First-principles data

Calculations on Ag2Li7 (P-31m) with DFT-PBEsol yield an average volume per atom of 17.1 Å³ per atom.
With DFT-r2SCAN, we obtain for B6NP5 (Pmm2) (-1.5% biaxial strain in the (001) plane) a direction-averaged hole mass m_h (harmonic mean) of 0.276 m0, a median optical transition energy of 6.751 eV, an E(ε) − E(0) of 6.885 meV per atom and an avg. in-plane stress (+ = tension) of -6.846 GPa.
Calculations on LiVPtHg (F-43m) with DFT (LDA) yield a lowest ω_opt(Γ) (< 0 if imaginary) of 155.3 cm^-1.
Calculations on GeSi5C6 (P-4m2) with PET-MAD-S 1.6 (machine-learned potential) yield a ΔH_f of -0.22 eV per atom.
With SevenNet-0 (machine-learned potential), we obtain for Y3Zn2Ga (P-3m1) an average volume per atom of 23.0 Å³ per atom.
With DFT (LDA), we obtain for C2H5N7O4 (P21/c) (at 1 gigapascals) a calculated band gap of 2.23 eV.
Calculations on ScSi2 (Cmcm) with HSE12s+SOC yield an average volume per atom of 16.6 Å³ per atom. Measurements on ScSi2 (P6/mmm) find a volume of 15.02 Å³/atom (diffraction).
With LMBJ, we obtain for Al10MgO16 (R3m) (+0.8% [1-100] uniaxial strain) a calculated E_g (direct) of 6.843 eV.
Calculations on Ta6MoW4Ru (Imm2) with DFT-r2SCAN yield a ρ of 16.85 g/cc, a mean nearest-neighbour distance of 2.775 Å, a lattice parameter a of 4.545 Å, a lattice constant b of 6.429 Å, a lattice parameter c of 13.61 Å and a mean distance between the ruthenium site and the 8 closest atoms of 2.778 Å.
Calculations on Al2Ti5C2N (R-3m) with PET-OMat-S (machine-learned potential) yield an incompressibility of 150 GPa.
Calculations on In2AgAu2Co (R3m) with DFT-HSE06 yield a density of states within about 0.2 eV of the Fermi energy of 0.373 states/eV per atom, a spin polarisation near the Fermi level of -2.73 % and a highest spin magnetic moment among all atomic sites of 2.097 μ_B.
With DFT-PBEsol, we obtain for Ti3TaCo4Si4 (Pmm2) an average volume per atom of 12.7 Å³ per atom.
With mBEEF, we obtain for Li4CoSn2S7 (C2) a highest spin magnetic moment among all atomic sites of 2.470 μ_B.
Calculations on Y3N2 (R-3m) with DFT-PBEsol yield an average volume per atom of 18.0 Å³ per atom.
Calculations on Heusler GaMnCo2 (Fm-3m) with rMGGAC yield a net magnetic moment μ of 1.14 μ_B/atom. In experiments on it, the net moment is 1.02 μB/atom (at 5 K, by SQUID magnetometry, on a single crystal).
Calculations on Mo5Sc (C2/m) with DFT-PBEsol (remark: without LO-TO splitting) yield a top zone-centre optical mode of 294 cm^-1.